Calculated properties

At the MN15-L level, Fr2AsOCl4F (space group I4mm) shows a calculated minimum direct band gap of 2.484 eV.
At the HSE06 hybrid DFT level, PbPtS3Se (space group C2/m) shows a calculated minimum direct band gap of 0.618 eV.
According to DFT-LDA, Ba2LaNbO6 (space group C2/m) (-2% uniaxial strain along [100]) has a calculated minimum direct band gap of 3.211 eV.
At the HSE06 hybrid DFT level, ZnGaAlS2O2 (space group C2) shows a calculated minimum direct band gap of 2.801 eV.
At the r2SCAN meta-GGA level, ordered Sn0.5Ge0.5O2 (space group I-4m2) (10 GPa) shows a calculated minimum direct band gap of 3.219 eV.
At the r²SCAN-L level, ordered In0.5Ga0.5N (space group P3m1) (uniaxial [0001] strain of -1%) shows a calculated minimum direct band gap of 0.440 eV. Measurements on In0.5Ga0.5N (alloy, wurtzite, P63mc) find a band gap of 1.75 eV (film, 295 K, optical absorption).
At the rev-vdW-DF2 level, AuI (space group C2/m) shows a calculated minimum direct band gap of 1.272 eV.
According to HSE06 hybrid DFT, TlAlF4 (space group P4/mmm) has a calculated minimum direct band gap of 5.567 eV.